Crystal & Space group & System & expt. & Functional & Remark & net magnetization [μ_B/atom] \\
\hline
Fe₅B₂Si & I4/mcm & (001) in-plane biaxial strain of -0.8% & unstrained Fe5B2Si (tetragonal Cr5B3 type, I4/mcm): saturation moment per atom = 1.133 μB (ceramic, 5 K, SQUID magnetometry) & DFT-LDA & - & 1.01 \\
CoCrS2I2 & - & sheet & - & HSE06 hybrid DFT & - & 0.50 \\
PtCoFe₂ & Pmmm & - & - & WC & - & 1.80 \\
FePtP & P-62m & - & - & DFT (PBE) & - & 0.82 \\
CrScO₃ & P4mm & 6 GPa & - & r2SCAN meta-GGA & - & 0.60 \\
stannite Cu2MnSnS4 & I-42m & -1.5% uniaxial strain along [100] & unstrained Cu2MnSnS4 (I-42m): saturation moment per atom = 0.5875 μB (in a saturating field, 1.4 K, vibrating-sample magnetometry) & DFT (PBE) & - & 0.61 \\
O3-NiLiO₂ & - & (0001) in-plane biaxial strain of +0.75% & - & DFT (PBE) & - & 0.25 \\
VNbTi₂O₈ & Cmm2 & 3 GPa & - & r2SCAN meta-GGA & - & 0.17 \\
CuCsRbBr₄ & I-4m2 & - & - & HSE06 hybrid DFT & - & 0.14 \\
Y₂GdN₃ & P-3m1 & - & - & WC & - & 1.17 \\
Ni₃TeO₆ & R3 & -3% biaxial strain parallel to (0001), zero out-of-plane strain & - & SCAN & - & 0.20 \\
FeOF & Pmn2₁ & -3.6% biaxial strain parallel to (001), zero out-of-plane strain & - & PBEsol+U & - & 0.00 \\
Ca2RuSnO6 & P4/mmm & - & - & DFT (PBE) & - & 0.19 \\
InMnO3 & P63/mmc & -1.6% biaxial strain in the (0001) plane & - & TPSS & not the ground state & 0.74 \\
TiMg₇ & P-6m2 & +1.5% biaxial strain parallel to (0001), zero out-of-plane strain & - & AM05 & - & 0.17 \\
ReSn₃S₈ & P-6m2 & at the lattice parameters of Mo₃ReS₈ & - & PBE+D3(BJ) & - & 0.04 \\
CrPCl & - & sheet & - & WC & - & 0.67 \\
NiBrI & R3m & +4.5% biaxial strain parallel to (0001), zero out-of-plane strain & - & rev-vdW-DF2 & - & 0.00 \\
PtCoFe₆ & P4/mmm & - & - & DFT (PBEsol) & - & 2.26 \\
SnFe₆LiGe₃ & R3m & -2.4% biaxial strain parallel to (0001), zero out-of-plane strain & - & MS2 & - & 0.82 \\
vacancy-ordered double perovskite MoRb₂Cl₆ & - & - & - & DFT-LDA & - & 0.22 \\
FeSn2 & Fmmm & - & - & WC & - & 0.00 \\
MnCd₃O₄ & Pm-3m & uniaxial strain ε = -1.5% along [001] & - & DFT (PBE) & - & 0.00 \\
Fe5Pt2Ni4Ag & Pmm2 & +2.25% shear strain between [010] and [001] & - & TPSS & - & 1.41 \\